Calculated properties

Q: What does r2SCAN give for hexagonal CaIn9Rh2 (P6/mmm, #191)?
A: The volume is 24 Å³ per atom.

Q: What does r2SCAN give for monoclinic Cu5O18Te3Zn4 (C2/c, #15)?
A: The volume is 11 Å³ per atom.
Experiment gives Cu5O18Te3Zn4 (C2) a volume of 11.27 Å³/atom (diffraction).

Q: What does r2SCAN give for tetragonal As2GdNi2 (I4/mmm, #139)?
A: The volume is 16 Å³ per atom.

Task: estimate the r2SCAN+U result for triclinic C2CuO6Sr (P-1, #2).
Answer: volume 12 Å³ per atom

Q: What does r2SCAN give for tetragonal AgBa2Pt4Zn3 (P-4m2, #115)?
A: The volume is 21 Å³ per atom.

Task: estimate the r2SCAN result for orthorhombic AuBaSi3Sr (Fmmm, #69).
Answer: volume 25 Å³ per atom

Task: estimate the r2SCAN+rVV10 result for K3PaPu2S6 (C2/m).
Answer: volume 27 Å³ per atom

Task: estimate the r2SCAN+rVV10 result for monoclinic Cl6RbTa (C2/c, #15).
Answer: volume 27 Å³ per atom